Computed values

[PBE+U] TiO2 (Fd-3m, #227), +2.4% (001) biaxial strain, out-of-plane dimension fixed: electron effective mass m* = 1.18 m₀ [observed: unstrained TiO2 (anatase, I41/amd): electron mass = 1 m_e (single crystal)]
[DFT (PBEsol)] rock-salt ZnTe: mean atomic volume = 22.9 Å³ per atom [observed: ZnTe (F-43m): volume = 28.22 Å³/atom (diffraction)]